crystal  space group  functional  remark  result  experimental value
cotunnite-type ThS2  -  HSE06 hybrid DFT  -  ΔHf -2.23 eV atom⁻¹  formation enthalpy -627.6 kJ/mol (orthorhombic, 298 K)
CdAs2  I4122, no. 98  HSE06 hybrid DFT  -  computed direct gap Eg^dir 1.50 eV; mass density 5.69 g/cm^3; decomposition energy ΔEd (compound minus competing phases) 8 meV atom⁻¹  density 5.8 g/cm³ (directly measured)
β-SrCN2  -  HSE06 hybrid DFT  -  total magnetic moment per atom 0.00 μB/atom  -
LuCoGa5  P4/mmm, no. 123  linear response in PBEsol  -  electron-phonon coupling strength 0.25  -
Sr6N3Br2F  P-3m1, no. 164  HSE06 hybrid DFT  -  computed bandgap 2.69 eV  -
Nd2Ti3O9  C2/m, no. 12  HSE06 hybrid DFT  4f levels left out  computed bandgap 3.52 eV  -
rhombohedral CuI  R-3m, no. 166  optB86b-vdW  -  volume per atom 26.4 Å^3/atom  CuI (F-43m): volume 29.08 Å³/atom (diffraction)
NaBaBO3  C2/m, no. 12  r2SCAN+rVV10  -  mass density 4.57 g/cm^3; crystal binding energy relative to isolated atoms 5.82 eV atom⁻¹  -
InS  R-3m, no. 166  r2SCAN+rVV10  -  ΔHf -0.61 eV atom⁻¹  InS (Pnnm): formation enthalpy -33 kcal/mol (298 K)
K3AgCl4  R3m, no. 160  r2SCAN meta-GGA  -  lowest principal piezoelectric d coefficient (E ∥ polar axis) -4.3 pC/N; maximum thickness-shear electromechanical coupling coefficient k² 3.0 %; highest e31,f of a substrate-clamped film 0.17 C/m2; largest ratio of the squared effective piezoelectric coefficient e31,f to the absolute permittivity 0.7 GPa  -
Ta3MoNi4Si4  Pm, no. 6  r2SCAN meta-GGA  -  volume per atom 13.1 Å^3/atom  -
BaPtGeH  P3m1, no. 156  r2SCAN meta-GGA  -  maximum local magnetic moment 0.06 μ_B; spontaneous magnetization 0.04 T; magnitude of the spin polarization at the Fermi level 28 %; energy gain of the FM state over the most stable alternative spin configuration 6 meV per magnetic atom  -